iron ruthenium silicide FeRuSi8 in Cmmm
functional: DFT-PBEsol
N(E) within ~0.2 eV of EF: 0.355 states/eV per atom
G_Hill: 71.14 GPa
modulus of elasticity (Hill average): 185.1 GPa
Voigt-Reuss-Hill Poisson ratio ν_VRH: 0.301
polycrystalline longitudinal sound velocity: 7.608 km/s
S-wave velocity of the polycrystalline material: 4.061 km/s

Na3K3H4F2 in Cm
functional: GW (G₀W₀@r²SCAN)
calculated energy band gap: 6.20 eV

SnO2 (tin(IV) oxide) in P3_221
functional: DFT-r2SCAN
static dielectric constant: 7.5
measured: SnO2 (cassiterite, P42/mnm): static permittivity 14 (natural mineral grains)

Al2SSe2 in Cc
functional: DFT-r2SCAN
density: 3.325 g cm⁻³
cell length a: 11.65 angstrom
unit-cell edge length b: 6.643 angstrom
length of lattice vector c: 7.361 angstrom
conventional unit cell angle β: 121.2 °
mean bond length between the Al site and its 4 nearest neighbours: 2.371 angstrom

vanadium iron cobalt germanide VFeCoGe in F-43m
functional: r²SCAN-L
average volume per atom: 11.8 Å³ per atom

cadmium mercury beryllium telluride Cd3HgBe2Te6 in P3m1
functional: SevenNet-0+D3(BJ) (machine-learned potential)
minimum optical phonon frequency ω_min at the Γ point (imaginary modes negative): 12.30 cm-1

scandium tantalum phosphide ScTaP2 in R-3m
functional: DFT-r2SCAN
bulk resistivity × MFP, basal plane: 13.64 10⁻¹⁶ Ω m²
ρλ along the c-axis: 23.78 10⁻¹⁶ Ω m²

WTaC2 in P-3m1, on the lattice of TiTaC2
functional: DFT-HSE06
calculated energy band gap: 0.00 eV

SrMgCdH6 in P312
functional: DFT-HSE06
calculated energy band gap: 3.08 eV

intermetallic CaZrGa in P4/nmm
functional: DFT-PBEsol
room-temperature resistivity: 52.7 μΩ-cm

SnCaSeO6 in P312
functional: SevenNet-l3i5 (machine-learned potential)
formation energy: -1.55 eV atom⁻¹

zirconium platinum lead silicide Zr2Pt2PbSi in R3m
functional: DFT-r2SCAN
calculated energy band gap: 1.04 eV

HgTe in P42/mnm, +0.5% biaxial strain in the (001) plane
functional: Stillinger-Weber (force field)
remark: without LO-TO splitting
highest phonon wavenumber at q = 0 (without LO–TO splitting): 202 cm-1
measured: HgTe (zinc blende, F-43m): highest zone-centre phonon 116 cm⁻¹ (film, 1.5 K, resonant Raman scattering)

Ga2AsPSe6Te2 in P1
functional: PET-MAD-S 1.6 (machine-learned potential)
remark: doubtful: it relaxed to a cell whose proportions differ from the given one's by over 8%
formation energy: -0.26 eV atom⁻¹

V3Co4Zn in R-3m, on the lattice of Ti3Co4Zn
functional: r²SCAN+rVV10
net spin moment: 0.62 Bohr magnetons per atom

ZnTe (zinc telluride), under uniaxial strain of +2.4% in the [001] direction
functional: DFT-HSE06
calculated energy band gap: 2.15 eV
measured: unstrained ZnTe (zincblende, F-43m): band gap 2.3 eV